DFT results

We ran PBE0 on orthorhombic ordered Hf0.5Ti0.5O2 (Pmc2_1) and found that its calculated maximum gap around the Fermi energy is 5.069 eV and its calculated HOMO-LUMO energy gap ΔEHL is 5.069 eV. Experiment gives Hf0.5Ti0.5O2 (orthorhombic, Pbcn) an optical gap of 3.42 eV (film, annealed, indirect allowed transition, XPS Hf:Ti 0.38:0.62, optical absorption).
When the (010) surface of GaAl3N4 (Cm) (4.7 Å film) is calculated with PBE, the VBM depth below vacuum is 5.40 eV.
We ran r2SCAN on Bi substituting for Si in YScSi2O7 (C2) (1 in 6) and found that its cell length a is 6.779 Å, its unit cell dimension b is 8.816 Å, its unit-cell parameter c is 4.795 Å, its average distance from the dopant site to its 4 nearest neighbors is 2.060 Å and its relative change in volume per atom is 4.429 %.
We ran PET-OMAD-S+D3(BJ) (machine-learned potential) on rhombohedral silver bismuth sulfide (R-3m) and found that its atomic volume is 20.3 Å³/atom. As measured, AgBiS2 (P-3m1) has a volume of 22.79 Å³/atom (diffraction).
We ran GW (G₀W₀@PBE) on TlGaTeSe (Ima2) and found that its calculated bandgap is 0.78 eV.
We ran vdW-DF-C09 on tetragonal YSi2TaO8 (I-4) (remark: doubtful: it includes the strain energy of another functional's geometry) and found that its ΔEf is -3.17 eV per atom.
When an orthorhombic HfMo2Si6(001) slab (C222) (film 19.5 angstroms in thickness) is calculated with r2SCAN, the work function φ is 4.16 eV.
When a wurtzite indium antimonide(11-20) slab (P6_3mc) (film 9.4 angstroms in thickness) is calculated with PW91 (remark: doubtful: it includes the strain energy of another functional's geometry), the surface energy is 0.33 J/m^2.